Computed values

the Au-Be compound AuBe (No. 221) was studied in DFT (r2SCAN), where its volume equals 12.8 Å³ per atom. Measurements on AuBe (P213) find a volume of 12.71 Å³/atom (diffraction).
Within PET-OMat-S (machine-learned potential), Ge$_{2}$Bi$_{2}$Se$_{2}$Te$_{3}$ (No. 8) (remark: without LO-TO splitting) is found to have a top optical phonon of 198 cm⁻¹.
Ag3PS4 (Pmn21) was studied in DFT (PBEsol), where its energy of formation equals -0.20 eV per atom.
the manganese hafnium titanium oxide Mn$_{2}$HfTiO$_{6}$ (No. 146) was studied in DFT (PBEsol), where its energy of formation equals -2.58 eV per atom.
Within MACE-MPA-0 (machine-learned potential), the titanium cobalt silicide Ti$_{4}$Co$_{7}$Si$_{6}$ (No. 229) is found to have an energy of formation of -0.73 eV per atom.
Within CHGNet 0.3.0 (machine-learned potential), a 2D form of molybdenum ditelluride is found to have a lowest optical phonon at the zone centre (negative if imaginary) of 92.13 cm⁻¹.
Within DFT (PBE), La2PbSnO6 (R-3) is found to have a lowest optical phonon at the zone centre (negative if imaginary) of 73.84 cm⁻¹.
CaPbZrTiO$_{6}$ (No. 39) was studied in DFT (r2SCAN) (remark: doubtful: it includes the strain energy of another functional's geometry), where its energy relative to the Pm order equals 3.441 meV/atom.
the barium strontium indium oxide BaSrIn$_{2}$O$_{5}$ (No. 9) was studied in DFT (PBE), where its lowest optical phonon at the zone centre (negative if imaginary) equals 74.65 cm⁻¹.
Within GFN1-xTB (tight binding), a 2D form of NbSSe (+0.75% in-plane uniaxial strain perpendicular to the shortest lattice vector) is found to have a density of states within about 0.2 eV of the Fermi level of 1.539 states/eV per atom, an energy relative to the unstrained cell of 0.241 meV/atom and a uniaxial stress, positive in tension of 0.306 N/m.
the titanium niobium nitride TiNb$_{2}$N$_{3}$ (No. 164) was studied in DFT (PBEsol), where its density of states within about 0.2 eV of the Fermi level equals 0.436 states/eV per atom.
Within PBE+U, Pb3ZrSn2O9 (Cmmm) (remark: doubtful) is found to have a hole mass (harmonic mean over directions) of 1.758 m_e.
the In-Au-Sn compound In$_{3}$AuSn (No. 8) ([010] axis strained uniaxially by -2%) was studied in DFT (PBE), where its lattice constant a equals 6.742 Å, its lattice constant b equals 3.642 Å, its lattice constant c equals 11.03 Å, its density equals 8.326 g/cm³, its mean distance to the nearest neighbour equals 2.969 Å and its shortest distance from In to its first shell of neighbours equals 2.840 Å.
Within DFT (LDA), RuNi (P3m1) is found to have a density of states within about 0.2 eV of the Fermi level of 1.343 states/eV per atom.
Within DFT (LDA), B20 iron monosilicide (remark: without LO-TO splitting) is found to have a top optical phonon of 487 cm⁻¹. As measured, FeSi (P213) has a highest zone-centre phonon of 454 cm⁻¹ (cubic B20, single crystal, 4 K, far-infrared reflectivity).
Within DFT (r2SCAN), Fe3Rh4In (Pmmm) is found to have a net moment of 1.66 μB per atom.
Within DFT (r2SCAN), YAlTaNbO$_{8}$ (No. 3) (keeping the YScTaNbO$_{8}$ lattice) is found to have a calculated band gap of 3.72 eV.
Within SevenNet-l3i5 (machine-learned potential), the chromium cobalt telluride CrCoTe$_{2}$ (No. 164) is found to have a bulk modulus of 83 GPa.
Ga2AlAs3 (Imm2) (+1.6% biaxial strain in the (001) plane) was studied in GFN1-xTB (tight binding), where its lowest optical phonon at the zone centre (negative if imaginary) equals 62.99 cm⁻¹.
Within DFT (PBEsol), indium(III) antimonide-IV (No. 63) ([001] axis strained uniaxially by +1.6%) is found to have a longest distance from Sb to its first shell of neighbours of 3.726 Å and a mean transverse strain of -0.252 %.
Pd$_{2}$SeTe (No. 187) (biaxially strained by -2% in the (0001) plane) was studied in PET-MAD-S 1.6 (machine-learned potential), where its lowest optical phonon at the zone centre (negative if imaginary) equals 82.55 cm⁻¹.
Within DFT (PBE), the Ca-Au-Pb compound Ca$_{2}$Au$_{2}$Pb (No. 127) ([110] axis strained uniaxially by -1%) (remark: doubtful) is found to have an energy relative to the unstrained cell of 0.406 meV/atom.
Within LDA (VWN), the titanium tungsten germanide TiWGe (No. 189) is found to have a density of states within about 0.2 eV of the Fermi level of 0.889 states/eV per atom.
Within LAK, sodium tantalum oxide (No. 161) is found to have a calculated band gap of 3.90 eV. Measurements on NaTaO3 (orthorhombic perovskite, Pnma) find a band gap of 4.0 eV.